Calculated properties

| formula | symmetry | theory | result | experimental value |
|---|---|---|---|---|
| NpBa3O6 | C2/m, no. 12 | r2SCAN shifted to the HSE06 gap | refractive index at long wavelengths 1.95; electronic permittivity 3.78; refractive index at 589 nm 1.98; birefringence at long wavelengths 0.025; birefringence at 589 nm 0.027; Abbe number 35 | - |
| BiAgSr2 | Fm-3m, no. 225 | r2SCAN+rVV10 shifted to the HSE06 gap | refractive index at long wavelengths 6.86; electronic permittivity 47.1; refractive index at 589 nm 3.49; onset of direct absorption at 1 per μm 0.30 eV; theoretical onset above band gap 0.24 eV; onset of direct absorption at 10 per μm 0.50 eV | - |
| IrLiCs2H6 | P-3m1, no. 164 | r2SCAN shifted to the HSE06 gap with spin–orbit coupling | refractive index at long wavelengths 1.80; electronic permittivity 3.23; refractive index at 589 nm 1.84; birefringence at long wavelengths 0.007; birefringence at 589 nm 0.009; Abbe number 29 | - |
| Ag2KBr3 | Pmmn, no. 59 | r2SCAN+rVV10 shifted to the HSE06 gap | refractive index at long wavelengths 1.94; electronic permittivity 3.75; refractive index at 589 nm 1.99; birefringence at long wavelengths 0.009; birefringence at 589 nm 0.015; Abbe number 24 | - |
| Fr2NaEuBr6 | Fm-3m | r2SCAN+rVV10 shifted to the HSE06 gap | refractive index at long wavelengths 1.85; electronic permittivity 3.44; refractive index at 589 nm 2.04; onset of direct absorption at 1 per μm 1.65 eV; theoretical onset above band gap 0.06 eV; onset of direct absorption at 10 per μm 2.16 eV | - |
| Na2CuCO7P | P21/m, no. 11 | r2SCAN shifted to the HSE06 gap | refractive index at long wavelengths 1.94; electronic permittivity 3.77; refractive index at 589 nm 2.38; birefringence at long wavelengths 0.245; birefringence at 589 nm 0.765; onset of direct absorption at 1 per μm 2.32 eV | - |
| MgV4O8 | Cm | r2SCAN+U shifted to the HSE06 gap | refractive index at long wavelengths 2.50; electronic permittivity 6.26; refractive index at 589 nm 3.32; birefringence at long wavelengths 0.246; birefringence at 589 nm 0.943; onset of direct absorption at 1 per μm 1.68 eV | - |
| C20H18Fe3N4O18 | P-1, no. 2 | r2SCAN+rVV10 shifted to the HSE06 gap | refractive index at long wavelengths 2.04; electronic permittivity 4.16; birefringence at long wavelengths 0.625; birefringence at 589 nm 2.013; onset of direct absorption at 1 per μm 1.77 eV; theoretical onset above band gap 0.01 eV | - |
| BaAg2RuF8 | P2/m | r2SCAN shifted to the HSE06 gap | refractive index at long wavelengths 1.73; electronic permittivity 2.99; refractive index at 589 nm 1.81; birefringence at long wavelengths 0.117; birefringence at 589 nm 0.200; onset of direct absorption at 1 per μm 2.51 eV | - |
| Sb(SeO3)F | P21/m | r2SCAN+rVV10 shifted to the HSE06 gap | refractive index at long wavelengths 1.92; electronic permittivity 3.67; refractive index at 589 nm 1.97; birefringence at long wavelengths 0.236; birefringence at 589 nm 0.263; Abbe number 26 | - |
| C6H4O2NCl | P-1, no. 2 | r2SCAN+rVV10 shifted to the HSE06 gap | refractive index at long wavelengths 1.81; electronic permittivity 3.26; refractive index at 589 nm 1.86; birefringence at long wavelengths 0.540; birefringence at 589 nm 0.612; Abbe number 21 | - |
| PuMnSrO6 | P-31c, no. 163 | r2SCAN shifted to the HSE06 gap | refractive index at long wavelengths 2.18; electronic permittivity 4.74; refractive index at 589 nm 2.29; birefringence at long wavelengths 0.284; birefringence at 589 nm 0.350; onset of direct absorption at 1 per μm 2.65 eV | - |
| C14H14N8S4 | P21/c, no. 14 | r2SCAN+rVV10 shifted to the HSE06 gap | refractive index at long wavelengths 1.92; electronic permittivity 3.67; refractive index at 589 nm 2.00; birefringence at long wavelengths 0.141; birefringence at 589 nm 0.141; Abbe number 14 | - |
| Sr2TeSe | R-3m, no. 166 | r2SCAN+rVV10 shifted to the HSE06 gap | refractive index at long wavelengths 2.26; electronic permittivity 5.12; refractive index at 589 nm 2.40; birefringence at long wavelengths 0.004; birefringence at 589 nm 0.001; onset of direct absorption at 1 per μm 3.22 eV | - |
| YBi2O4I | P4/mmm | r2SCAN shifted to the HSE06 gap with spin–orbit coupling | refractive index at long wavelengths 2.49; electronic permittivity 6.18; refractive index at 589 nm 2.75; birefringence at long wavelengths 0.131; birefringence at 589 nm 0.245; onset of direct absorption at 1 per μm 2.08 eV | - |
| CaBi2F12 | P-1 | r2SCAN+rVV10 shifted to the HSE06 gap | refractive index at long wavelengths 1.56; electronic permittivity 2.44; refractive index at 589 nm 1.58; birefringence at long wavelengths 0.024; birefringence at 589 nm 0.027; Abbe number 38 | - |
| ScCuNa2F7 | Pnma, no. 62 | r2SCAN shifted to the HSE06 gap | refractive index at long wavelengths 1.43; electronic permittivity 2.04; refractive index at 589 nm 1.44; birefringence at long wavelengths 0.020; birefringence at 589 nm 0.023; Abbe number 75 | - |
| anti-B-sesquioxide-type Mg3N2 | C2/m, no. 12 | r2SCAN shifted to the HSE06 gap | refractive index at long wavelengths 2.19; electronic permittivity 4.80; refractive index at 589 nm 2.31; birefringence at long wavelengths 0.119; birefringence at 589 nm 0.141; onset of direct absorption at 1 per μm 2.72 eV | Mg3N2 (Ia-3): refractive index = 2.3 (film, at 886 nm, spectroscopic ellipsometry) |
| HfNiCsS3 | P-1, no. 2 | r2SCAN shifted to the HSE06 gap | refractive index at long wavelengths 2.59; electronic permittivity 6.69; refractive index at 589 nm 2.48; birefringence at long wavelengths 0.612; birefringence at 589 nm 1.029; onset of direct absorption at 1 per μm 1.57 eV | - |
| CaTl2Br8 | C2/m, no. 12 | r2SCAN+rVV10 shifted to the HSE06 gap | refractive index at long wavelengths 2.02; electronic permittivity 4.06; refractive index at 589 nm 2.17; birefringence at long wavelengths 0.142; birefringence at 589 nm 0.143; onset of direct absorption at 1 per μm 2.40 eV | - |
| Li3NbS4 | I-43m | r2SCAN shifted to the HSE06 gap | refractive index at long wavelengths 2.74; electronic permittivity 7.48; refractive index at 589 nm 3.19; onset of direct absorption at 1 per μm 2.36 eV; theoretical onset above band gap 0.09 eV; onset of direct absorption at 10 per μm 2.56 eV | - |
| GaNiAg2F8 | P2/m, no. 10 | r2SCAN+U shifted to the HSE06 gap | refractive index at long wavelengths 2.27; electronic permittivity 5.17; refractive index at 589 nm 1.71; birefringence at long wavelengths 1.513; birefringence at 589 nm 0.874; onset of direct absorption at 1 per μm 0.74 eV | - |
| MgPtAu2O4 | P2/m | r2SCAN shifted to the HSE06 gap | refractive index at long wavelengths 3.02; electronic permittivity 9.10; refractive index at 589 nm 2.92; birefringence at long wavelengths 0.386; birefringence at 589 nm 0.436; onset of direct absorption at 1 per μm 1.49 eV | - |
| Mn3P2O8 | P21/c, no. 14 | r2SCAN+U shifted to the HSE06 gap | refractive index at long wavelengths 1.68; electronic permittivity 2.83; refractive index at 589 nm 1.70; birefringence at long wavelengths 0.035; birefringence at 589 nm 0.036; Abbe number 59 | - |
| TiUF6 | Immm, no. 71 | r2SCAN+U shifted to the HSE06 gap | refractive index at long wavelengths 1.62; electronic permittivity 2.61; birefringence at long wavelengths 0.063; birefringence at 589 nm 0.876; onset of direct absorption at 1 per μm 1.65 eV; theoretical onset above band gap 0.03 eV | - |
| SnLuSbO6 | P312, no. 149 | r2SCAN shifted to the HSE06 gap | refractive index at long wavelengths 1.89; electronic permittivity 3.58; refractive index at 589 nm 1.92; birefringence at long wavelengths 0.057; birefringence at 589 nm 0.058; Abbe number 46 | - |
| PbNaBr2Cl | Cmcm, no. 63 | r2SCAN+rVV10 shifted to the HSE06 gap | refractive index at long wavelengths 2.06; electronic permittivity 4.26; refractive index at 589 nm 2.14; birefringence at long wavelengths 0.106; birefringence at 589 nm 0.132; Abbe number 20 | - |
| TlLi2AsS4 | I-42m, no. 121 | r2SCAN shifted to the HSE06 gap | refractive index at long wavelengths 2.36; electronic permittivity 5.57; refractive index at 589 nm 2.53; birefringence at long wavelengths 0.054; birefringence at 589 nm 0.067; onset of direct absorption at 1 per μm 2.46 eV | - |
| PdKCsBr4 | Pmmm, no. 47 | r2SCAN+rVV10 shifted to the HSE06 gap | refractive index at long wavelengths 1.80; electronic permittivity 3.23; refractive index at 589 nm 1.86; birefringence at long wavelengths 0.250; birefringence at 589 nm 0.313; onset of direct absorption at 1 per μm 3.56 eV | - |
| SbBO4 | I41/amd, no. 141 | r2SCAN shifted to the HSE06 gap | refractive index at long wavelengths 1.95; electronic permittivity 3.81; refractive index at 589 nm 1.99; birefringence at long wavelengths 0.008; birefringence at 589 nm 0.001; Abbe number 40 | - |
| UBa3Tl2O9 | P-3m1, no. 164 | r2SCAN shifted to the HSE06 gap | refractive index at long wavelengths 2.18; electronic permittivity 4.77; refractive index at 589 nm 2.30; birefringence at long wavelengths 0.011; birefringence at 589 nm 0.052; onset of direct absorption at 1 per μm 2.76 eV | - |
| Sn2Ba3As4 | P21/c, no. 14 | r2SCAN+rVV10 shifted to the HSE06 gap | refractive index at long wavelengths 3.17; electronic permittivity 10.0; refractive index at 589 nm 3.74; birefringence at long wavelengths 0.154; birefringence at 589 nm 0.373; onset of direct absorption at 1 per μm 1.51 eV | - |